Crystal & Symmetry & Case & experiment & Theory & Remark & Result \\
\hline
Mn2F3I & Cm & - & - & rVV10 & not the ground state & electron effective mass 2.33 mₑ \\
tetragonal SrCuH$_{4}$ & I4/mcm & - & - & r2SCAN meta-GGA & - & density 3.557 g/cm3; average distance from each atom to its closest neighbor 1.748 Å; lattice constant a 5.540 Å; unit cell dimension c 9.441 Å; first-shell ⟨d⟩ at the H site 1.607 Å \\
rhombohedral Ti$_{2}$AlC & R-3m & ε$_{biax}$ = -0.5% in the (11-20) plane & - & DFT (PBEsol) & - & wavenumber of the lowest-lying optical phonon at the Brillouin zone centre (negative if imaginary) 180.7 cm⁻¹ \\
rhombohedral NaLi$_{2}$BiBr$_{6}$ & R-3 & ε$_{biax}$ = +1.5% in the (0001) plane & - & PET-MAD-S 1.6+D3(BJ) (machine-learned potential) & - & volume per atom 28.5 A^3/atom \\
Cd2Hg2SeS2Te & Pm & - & - & r2SCAN meta-GGA & - & shortest bond length from Te to its first coordination sphere 2.788 Å; longest center-to-vertex distance in the Te coordination polyhedron 2.840 Å \\
monoclinic Ga$_{8}$P$_{3}$As$_{4}$Sb & Pm & - & - & GFN1-xTB (tight binding) & - & G$_{H}$ 31.44 GPa; isotropic Young's modulus in the Voigt–Reuss–Hill (VRH) scheme 80.49 GPa; Poisson's ratio from the Hill-averaged bulk and shear moduli 0.280; hardness (Vickers, empirical estimate) 4.747 GPa; polycrystalline P-wave velocity 4.709 km/s; transverse acoustic velocity v$_{T}$ in polycrystalline form 2.603 km/s \\
tetragonal Be$_{2}$ZnSe$_{2}$Te & I-4m2 & - & - & DFT (PBEsol) & - & m$_{h}$* (harmonic average over directions) 0.300 mₑ; G$_{H}$ 39.50 GPa; isotropic Young's modulus in the Voigt–Reuss–Hill (VRH) scheme 99.12 GPa; c$_{11}$ 126.8 GPa; c$_{12}$ 25.05 GPa \\
tetragonal VIr$_{2}$Zn & P4/mmm & ε$_{biax}$ = -2% in the (001) plane & - & vdW-DF-C09 & - & electronic DOS in a window of about ±0.2 eV centered on the Fermi energy 0.772 states/eV per atom; ⟨v$_{F}$⟩ 4.963 10⁵ m/s \\
rhombohedral NaAuF$_{2}$ & R-3m & - & - & AM05 & - & volume per atom 15.3 A^3/atom \\
monoclinic Cs$_{2}$Ga$_{2}$BiAsO & Cm & - & - & SevenNet-l3i5 (machine-learned potential) & - & transverse acoustic velocity v$_{T}$ in polycrystalline form 0.993 km/s; elastic-constant Debye temperature T$_{D}$ 104.4 K \\
orthorhombic MoHfTaC$_{3}$ & Imm2 & - & - & HSE06 hybrid DFT & - & calculated band-gap energy 0.00 eV \\
CaCu4Bi2 & R-3m & - & - & HSE06 hybrid DFT & - & E$_{f}$ -0.19 eV/atom \\
orthorhombic Hf$_{3}$Ti$_{2}$In & Cmmm & 6 GPa & - & r2SCAN meta-GGA & - & electronic DOS in a window of about ±0.2 eV centered on the Fermi energy 1.110 states/eV per atom \\
rhombohedral CaMn$_{3}$O$_{6}$ & R3 & - & - & HSE06 hybrid DFT & without LO-TO splitting & ω$_{max}$(Γ) 700 cm⁻¹ \\
InTi2C & R3m & - & - & HSE06 hybrid DFT & - & volume per atom 14.9 A^3/atom \\
tetragonal Nb$_{2}$Pt$_{3}$ & I4/mmm & in the Hf$_{2}$Pt$_{3}$ lattice & - & HSE06 hybrid DFT & - & electronic DOS in a window of about ±0.2 eV centered on the Fermi energy 0.712 states/eV per atom \\
SnSi5 & Imm2 & - & - & DFT-LDA & doubtful: the gap is so narrow that the bands may be inverted & electron effective mass 0.26 mₑ \\
tetragonal MgSnN$_{2}$ & I-42d & +1% uniaxial deformation along [100] & - & r2SCAN meta-GGA & - & volume per atom 14.0 A^3/atom \\
orthorhombic SbNS$_{2}$Cl$_{6}$ & Immm & 1 GPa & SbNS2Cl6 (Immm): a = 7.07, b = 7.976, c = 9.299 Å (diffraction, on the paper's own axes) & HSE06+D3 & - & lattice constant a 6.987 Å; b-axis length 7.854 Å; unit cell dimension c 9.168 Å; density 2.724 g/cm3; average distance from each atom to its closest neighbor 2.102 Å; shortest bond length from S to its first coordination sphere 1.474 Å \\
cubic HfMnRuRh & F-43m & - & - & r2SCAN meta-GGA & - & E$_{f}$ -0.64 eV/atom \\
Cs₂PoBrCl₅ & I4mm & +3% biaxial strain parallel to (100) & - & HSE06 hybrid DFT & - & calculated minimum vertical band gap 4.162 eV \\
cubic Sc$_{2}$RuAl & Fm-3m & - & - & r2SCAN meta-GGA & - & volume per atom 17.7 A^3/atom \\
rhombohedral CdMgS$_{2}$ & R3m & - & - & DFT (PBEsol) & - & calculated band-gap energy 1.68 eV \\
orthorhombic Sc$_{3}$AlN & Cmmm & - & - & r2SCAN meta-GGA & - & density 3.380 g/cm3; average distance from each atom to its closest neighbor 2.359 Å; lattice constant a 6.241 Å; b-axis length 12.63 Å; unit cell dimension c 4.385 Å; average nearest-neighbor distance at the 6-coordinate N site 2.198 Å \\